At the PBEsol level, orthorhombic perovskite CaO₃V (remark: the magnetic order is undecided) shows a net moment of 0.0 μB per atom. At the r2SCAN level, Lu3P2S in P-3m1 shows a net moment of 0.0 μB per atom. According to r2SCAN+rVV10, the (131) surface of Tl2PbSb in Pbcm has a surface energy of 0.4 J/m². At the r2SCAN level, ordered In₁.₅Ga₀.₅O₃ in R3̄ shows an elongation of the equilibrium shape of 1, a flatness of the equilibrium shape of 1.051, a share of the equilibrium shape on its main form of face of 34 %, a mean surface energy of the equilibrium shape of 1.29 J/m², a formation energy of a 5 nm particle of -1.762 eV per atom and a sphericity of the equilibrium shape of 0.91. According to a search for surface states (r2SCAN), 4H-Ge in P63/mmc (remark: may differ on a face or cut of like energy) has a calculated part of the gap that surface states fill of 0.25 eV. According to r2SCAN, BiMnZn in P2₁/m has a shear modulus of 27 GPa and a Young's modulus of 70 GPa. At the r2SCAN level, the NTi₂Zn (130) surface in Cmcm shows a surface energy of 2.0 J/m². According to r2SCAN+U, FeO₈RbTi₃ in Cm has a largest atomic moment of 3.97 μB, a magnetisation of 0.00 T and a lead of parallel spins over the best other order of -3 meV per magnetic atom. In the lab, Ni2Y (Fd-3m) shows a volume of 15.04 Å³/atom (diffraction). According to r2SCAN, MgCu2-type Ni₂Y has a volume of 15 Å³ per atom. At the r2SCAN level, CdO₅Ti₂ in Cmcm shows a depth of the self-trapped hole's level of 1.71 eV and a hole self-trapping energy of 0.522 eV. According to r2SCAN, N₂NbSm in Pnma has an energy of formation of -1.5 eV per atom. According to r2SCAN, α-P₄S₅ has a calculated least direct gap of 2.73 eV. According to r2SCAN+rVV10, As₂CuGe in I4̄2d has a volume of 21 Å³ per atom. At the PBEsol level, orthorhombic Y2TiO5 in Pnma shows a volume of 13 Å³ per atom. At the r2SCAN level, GeTi in Pnma shows an energy of formation of -0.6 eV per atom. According to r2SCAN, YTi2N2 in Immm has a bulk modulus of 161 GPa.